First-principles data

scandium trifluoride (Pm-3m); PBE (remark: without LO-TO splitting); ω_max(Γ) 432 cm^-1 [experiment: highest zone-centre phonon = 520 cm⁻¹ (powder, infrared absorption band)]
YInTe2Cl2, sheet, +4.8% biaxial strain in its plane; PBE (remark: doubtful); ionization potential 5.9 eV
RbGdNb2O7 (P4/mmm); PBE+U; net spin moment 0.6 Bohr magnetons per atom
HfZr2SiO8 (I-4); WC; calculated band gap 4.1 eV
RbNbSe3 (Amm2); PBE (remark: doubtful: it includes the strain energy of another functional's geometry); E_f -0.8 eV/atom
Nb2O5 (P2/m); LAK (remark: doubtful: it includes the strain energy of another functional's geometry); structural energy difference relative to the I4/mmm form -141.3 meV per atom
CaCuOS (Pmmm); r2SCAN (remark: doubtful); electronic DOS in a window of about ±0.2 eV centered on the Fermi energy 0.214 states/eV per atom
Y2PF3 (Cmmm), under 2 GPa; PET-MAD-S 1.6 (machine-learned potential); average volume per atom 23 A^3/atom
Si3C2Ge (P3m1); PBEsol; length of lattice vector a 3.051 Å; c-axis length 19.31 Å; ρ_calc 3.858 g/cm³; avg. NN distance rNN 2.057 Å; d_min(Ge–first shell) 2.471 Å; first-shell Ge bond distance (max.) 3.051 Å
SrLi2Ga (R-3m); PBE; E_f -0.2 eV/atom
Ga3AlP4 (R3m), (0001)-plane biaxial strain: +1.2%; PBE; length of lattice vector a 3.940 Å; c-axis length 75.86 Å; ρ_calc 3.518 g/cm³; avg. NN distance rNN 2.385 Å; d_min(Ga–first shell) 2.384 Å; first-shell Ga bond distance (max.) 2.405 Å
SnCdO2 (Cm), (010)-plane biaxial strain: -1.5%; rev-vdW-DF2; energy relative to the unstrained structure 2.226 meV per atom; mean in-plane stress σ∥ (positive = tensile) -1.478 GPa
InAlN2 (P3m1), +2% uniaxial strain along [0001], other dimensions held; PBE; lowest zone-center optical phonon frequency (negative if imaginary) 144.2 cm^-1
YLiOTe (P3m1); PBE; average volume per atom 22 A^3/atom
HfTa2Nb2N5 (I4mm), (001)-plane biaxial strain: +0.75%; PBE; mean in-plane stress σ∥ (positive = tensile) 5.341 GPa
HfWO5 (Pm), +3.6% [010]/[001] shear strain; PBEsol; directionally averaged hole effective mass (harmonic mean) 2.153 mₑ; energy relative to the unstrained structure 2.395 meV per atom; shear stress component 1.680 GPa
rhombohedral barium titanium oxide (R3m); r2SCANh; calculated band gap 3.8 eV [experiment: BaTiO3 (P4mm): band gap = 3.05 eV (approximate value)]
In2SeS, sheet, -1% biaxial strain in its plane; SevenNet-0 (machine-learned potential); energy relative to the unstrained structure 1.559 meV per atom; average in-plane stress (tensile positive) -0.746 N/m
Ag5Ti2F13 (C2/m), (001)-plane biaxial strain: +1.5%; HSE06; calculated band gap 3.6 eV
BaCd2P2 (P-3m1), (0001)-plane biaxial strain: -1.6%; CHGNet 0.3.0 (machine-learned potential); energy relative to the unstrained structure 2.183 meV per atom; mean in-plane stress σ∥ (positive = tensile) -0.932 GPa
WNbO4 (P-6m2); PBE+D3(BJ); calculated band gap 0.0 eV
Pt4NiAl3 (P3m1); MACE-MPA-0 (machine-learned potential); E_f -0.6 eV/atom
WP2 (C2/m), +2.4% uniaxial strain along [001]; PBE; calculated band gap 0.0 eV [experiment: unstrained WP2 (Cmc21): band gap = 0 eV (a metal, no gap)]
SrCa6Cd (P4/mmm), (001)-plane biaxial strain: -0.8%; PBEsol; electronic DOS in a window of about ±0.2 eV centered on the Fermi energy 1.099 states/eV per atom; energy relative to the unstrained structure 0.371 meV per atom; mean in-plane stress σ∥ (positive = tensile) -0.127 GPa